crystal, space group, system, measured, method, remark, result
Ba4Sb3, No. 220, -, -, SevenNet-0 (machine-learned potential), -, shear modulus (Hill average) 9.91 GPa; Young's modulus (Hill average) 26.07 GPa; elastic constant C11 41.93 GPa; elastic constant C12 14.42 GPa; elastic constant C44 7.93 GPa
kappa-Al2O3, -, -2.4% (010) biaxial strain, unstrained Al2O3 (Pna21): volume = 9.03 Å³/atom (diffraction), rigid-ion Morse (force field), -, volume 8.5 Å³ per atom
ZrTiS2Se2, No. 156, -3% (0001) biaxial strain, -, PBE+D3(BJ), without LO-TO splitting, top optical phonon 367 cm⁻¹
Ni2InGe, No. 225, -, -, GGA-PBEsol, -, volume 13.8 Å³ per atom
La2YAlO6, No. 148, -, -, SevenNet-l3i5 (machine-learned potential), -, lowest optical phonon at the zone centre (negative if imaginary) 87.01 cm⁻¹
GeSe, -, "freestanding sheet, biaxially strained in plane by +1.5%", -, GGA-PBEsol, -, mean distance to the nearest neighbour 2.501 Å; height between the outermost atoms 2.618 Å; shortest distance from Ge to its first shell of neighbours 2.501 Å; longest distance from Ge to its first shell of neighbours 2.679 Å
wurtzite InN, P63mc, -1% uniaxial strain along [0001], "InN (F-43m): highest zone-centre phonon = 457 cm⁻¹ (film, Raman scattering)", GFN1-xTB (tight binding), without LO-TO splitting, top optical phonon 433 cm⁻¹
HfGeSi2O8, No. 119, -, -, GGA-PBEsol, -, energy of formation -2.61 eV per atom
LiFeS2O8, No. 12, -, -, GGA-PBEsol, -, lattice constant a 7.935 Å; lattice constant b 5.207 Å; lattice constant c 6.697 Å; density 3.066 g/cm³; mean distance to the nearest neighbour 1.558 Å; β of the conventional cell 93.61 °
NaLiSb2Se4, No. 25, +1% uniaxial deformation along [001], -, GGA-PBE, -, "energy relative to the unstrained cell 0.199 meV/atom; uniaxial stress, positive in tension 0.246 GPa"
MoTaTe4, P-6m2, "+2% biaxial strain in the (0001) plane, other dimensions held", -, GGA-PBEsol, -, calculated band gap 0.00 eV
BaSnZr2O6, No. 123, lattice fixed to that of BaSnTi2O6, -, GGA-PBEsol, -, calculated band gap 3.18 eV
Zr3MoN4, No. 65, at 12 gigapascals, -, r²SCAN, -, density of states within about 0.2 eV of the Fermi level 0.262 states/eV per atom
CuPt, P4/mmm, +1.5% shear strain between [100] and [001], -, GGA-PBE, -, density of states within about 0.2 eV of the Fermi level 0.914 states/eV per atom; energy relative to the unstrained cell 0.820 meV/atom; shear stress 1.282 GPa
K2NaGaP2, Ibam, +3% uniaxial strain along [010], -, PBE+D4, -, mean electron mass 0.17 electron masses
corundum-type V2O3, R-3c, -, -, r²SCAN, -, net moment 0.80 μB per atom
L12 NbRu3, No. 221, at 5 gigapascals, -, GGA-PBEsol, -, density of states within about 0.2 eV of the Fermi level 1.063 states/eV per atom; mean Fermi velocity 5.084 10⁵ m/s
LiLaV2O7, No. 119, +1% uniaxial deformation along [110], -, PBEsol+U, -, "energy relative to the unstrained cell 0.719 meV/atom; uniaxial stress, positive in tension 1.998 GPa"
Ni3Sb, No. 194, +0.5% (0001) biaxial strain, -, PET-OMAD-S (machine-learned potential), -, lowest optical phonon at the zone centre (negative if imaginary) 102.9 cm⁻¹
Ga5AlP6, No. 156, -, -, GGA-PBEsol, -, hole mass (harmonic mean over directions) 0.277 m_e
In2GaAs3, No. 156, -, -, GGA-PBEsol, -, bulk modulus 59 GPa
Sc5Al3N8, No. 156, -, -, PET-MAD-S 1.6 (machine-learned potential), -, elastic Debye temperature 685.1 K
CuAu-ordered InGaSb2, -, +2.4% uniaxial deformation along [100], -, MACE-MPA-0 (machine-learned potential), -, lowest optical phonon at the zone centre (negative if imaginary) 51.20 cm⁻¹
In5PAs2Sb2, No. 44, -, -, GGA-PBE, -, energy of formation -0.17 eV per atom